YSc<sub>4</sub>AlN<sub>6</sub> [C2] was studied in SevenNet-l3i5 (machine-learned potential) (remark: without LO-TO splitting), where its maximum zone-center phonon frequency (no LO-TO splitting) equals 657 cm-1.

Li3BiS3 [R3c] (on the lattice of Li3BiSe3) was studied in PBEsol (remark: without LO-TO splitting), where its maximum zone-center phonon frequency (no LO-TO splitting) equals 370 cm-1.

tetragonal SrTiO<sub>3</sub> ([001] axis strained uniaxially by +2%) was studied in r2SCAN (remark: without LO-TO splitting), where its maximum zone-center phonon frequency (no LO-TO splitting) equals 821 cm-1. In the lab, unstrained SrTiO3 (cubic perovskite, Pm-3m) shows a highest zone-centre phonon of 544 cm⁻¹ (single crystal, 300 K, infrared ellipsometry).

W2SSeTe2 [P3m1] was studied in SevenNet-0+D3(BJ) (machine-learned potential) (remark: without LO-TO splitting), where its maximum zone-center phonon frequency (no LO-TO splitting) equals 325 cm-1.

Within r2SCAN, NbCo<sub>2</sub>Al [P4/mmm] (remark: without LO-TO splitting) is found to have a maximum zone-center phonon frequency (no LO-TO splitting) of 359 cm-1.

Within MACE-MPA-0 (machine-learned potential), GaAlAsSb [R3m] (under biaxial strain of +0.8% in the (0001) plane) (remark: without LO-TO splitting) is found to have a maximum zone-center phonon frequency (no LO-TO splitting) of 297 cm-1.

BaSrTi<sub>2</sub>O<sub>6</sub> [Amm2] (at the lattice parameters of BaCaTi<sub>2</sub>O<sub>6</sub>) was studied in PBE (remark: without LO-TO splitting), where its maximum zone-center phonon frequency (no LO-TO splitting) equals 713 cm-1.

Nb<sub>2</sub>CN [R-3m] ([0001] axis strained uniaxially by -0.8%) was studied in PBE (remark: without LO-TO splitting), where its maximum zone-center phonon frequency (no LO-TO splitting) equals 672 cm-1.

Within GFN1-xTB (tight binding), Ga<sub>6</sub>P<sub>5</sub>As [C222] (remark: without LO-TO splitting) is found to have a maximum zone-center phonon frequency (no LO-TO splitting) of 333 cm-1.

ZrTiO4 [Cmmm] (+1.6% biaxial strain in the (100) plane) was studied in PET-OMAD-S (machine-learned potential) (remark: without LO-TO splitting), where its maximum zone-center phonon frequency (no LO-TO splitting) equals 751 cm-1. Experiment gives unstrained ZrTiO4 (zirconium titanate, Zr/Ti disordered, Pbcn) a highest zone-centre phonon of 790 cm⁻¹ (powder, Raman spectroscopy).

Within MACE-MPA-0+D3(BJ) (machine-learned potential), TlInP<sub>2</sub> [R3m] (remark: without LO-TO splitting) is found to have a maximum zone-center phonon frequency (no LO-TO splitting) of 321 cm-1.

Within LDA, In<sub>3</sub>P<sub>2</sub>As [P3m1] (+1.5% (0001) biaxial strain, out-of-plane dimension fixed) (remark: without LO-TO splitting) is found to have a maximum zone-center phonon frequency (no LO-TO splitting) of 318 cm-1.

Within PBE, NaO [Immm] (remark: without LO-TO splitting) is found to have a maximum zone-center phonon frequency (no LO-TO splitting) of 825 cm-1. When NaO (P-62m) is measured, the highest zone-centre phonon is 793 cm⁻¹ (powder, Raman spectroscopy).

Within PBE, LiInO<sub>2</sub> [P-6m2] (remark: without LO-TO splitting) is found to have a maximum zone-center phonon frequency (no LO-TO splitting) of 602 cm-1.

rock-salt InN [Fm-3m] (+1.5% biaxial strain in the (001) plane, other dimensions held) was studied in PBEsol (remark: without LO-TO splitting), where its maximum zone-center phonon frequency (no LO-TO splitting) equals 284 cm-1. As measured, InN (F-43m) has a highest zone-centre phonon of 457 cm⁻¹ (film, Raman scattering).

Within MEAM (force field), hcp Li [P6<sub>3</sub>/mmc] ([11-20] axis strained uniaxially by -2%) (remark: without LO-TO splitting) is found to have a maximum zone-center phonon frequency (no LO-TO splitting) of 254 cm-1.

Na<sub>6</sub>SbBi [P-6m2] ([0001] axis strained uniaxially by +2%) was studied in PBEsol (remark: without LO-TO splitting), where its maximum zone-center phonon frequency (no LO-TO splitting) equals 189 cm-1.

Within SevenNet-0+D3(BJ) (machine-learned potential), MgS [F-43m] ([111] axis strained uniaxially by +1.5%) (remark: without LO-TO splitting) is found to have a maximum zone-center phonon frequency (no LO-TO splitting) of 307 cm-1. When unstrained MgS (Fm-3m) is measured, the highest zone-centre phonon is 240 cm⁻¹ (infrared spectroscopy).

Within SevenNet-l3i5 (machine-learned potential), ScNbO<sub>4</sub> [I-4m2] (remark: without LO-TO splitting) is found to have a maximum zone-center phonon frequency (no LO-TO splitting) of 634 cm-1.

Within rev-vdW-DF2, CdCl2-type NiCl2 [R-3m] (-2% biaxial strain in the (0001) plane) (remark: without LO-TO splitting) is found to have a maximum zone-center phonon frequency (no LO-TO splitting) of 264 cm-1.

Within PBE, Mo<sub>6</sub>IrPt [Pm-3] (remark: without LO-TO splitting) is found to have a maximum zone-center phonon frequency (no LO-TO splitting) of 258 cm-1.

zinc-blende SnGe was studied in GFN1-xTB (tight binding) (remark: without LO-TO splitting), where its maximum zone-center phonon frequency (no LO-TO splitting) equals 229 cm-1.

Fe<sub>2</sub>SeTe [P-3m1] was studied in PET-OMat-S (machine-learned potential) (remark: without LO-TO splitting), where its maximum zone-center phonon frequency (no LO-TO splitting) equals 226 cm-1.

CaCoNiP<sub>2</sub> [I-4m2] was studied in MACE-MPA-0 (machine-learned potential) (remark: without LO-TO splitting), where its maximum zone-center phonon frequency (no LO-TO splitting) equals 306 cm-1.